Calculated properties

AgRbLi2Te2 (space group P4mm) / vdW-DF (remark: without LO-TO splitting) / highest phonon wavenumber at q = 0 (without LO–TO splitting): 382 cm^-1
TlAuCdS2 (space group P2/c) / r2SCAN / formation energy per atom: -0.5 eV atom⁻¹
Cu3InSn3Bi (space group Pmm2), at 4.5 GPa / MACE-MPA-0 (machine-learned potential) / atomic volume: 21 Å3/atom
AgSe2O5 (space group C2/c), -4.5% biaxial strain in the (001) plane, other dimensions held / r2SCAN+D3(BJ) / mean distance to the closest neighbouring atom: 1.749 Å / minimum first-shell distance around Se: 1.674 Å / longest center-to-vertex distance in the Se coordination polyhedron: 1.830 Å
D019 Ti3Sn (space group P63/mmc), +1% biaxial strain in the (0001) plane / PBEsol+DMFT / calculated bandgap: 0.0 eV
MnPd3Ni4 (space group Immm) / r2SCAN / atomic volume: 13 Å3/atom
Cu2ZnGeTe4 (space group Ama2), +0.75% uniaxial strain along [010] / r2SCAN / atomic volume: 27 Å3/atom
Sn2O (space group P42/mnm) / r2SCAN+SOC / density of states within about 0.2 eV of the Fermi energy: 0.412 states/eV per atom
TiVSnS6 (space group R3) / PBEsol+DMFT / calculated bandgap: 0.0 eV
Ru2AgCu5 (space group P3m1) / vdW-DF3-opt2 / atomic volume: 13 Å3/atom
NbRuCoPt (space group Pmmm) / HSE06 / calculated bandgap: 0.0 eV
carbon diselenide (space group Pa-3) / r2SCAN+rVV10 / lowest zone-center optical phonon frequency (negative if imaginary): 27.26 cm^-1
K2NiF4-type dicalcium germanate, +1.5% biaxial strain in the (001) plane / HSE06+BSE / RI at 589 nm (incl. excitons): 2.028
NbSn4 (space group I-42m) / PET-OMat-S (machine-learned potential) / modulus of rigidity (Hill average): 26.99 GPa / E_VRH: 71.08 GPa / elastic constant C11: 77.53 GPa / elastic constant C12: 49.27 GPa / elastic constant C13: 56.87 GPa / elastic constant C33: 117.6 GPa
epsilon-titanium(II) oxide, -1.5% biaxial strain in the (0001) plane / PBEsol / atomic volume: 10 Å3/atom [expt.: unstrained TiO (Fm-3m): volume 9.11 Å³/atom (diffraction)]
Pd9CuSn2 (space group P4/mmm), +2% uniaxial strain along [110] / SOGGA / calculated bandgap: 0.0 eV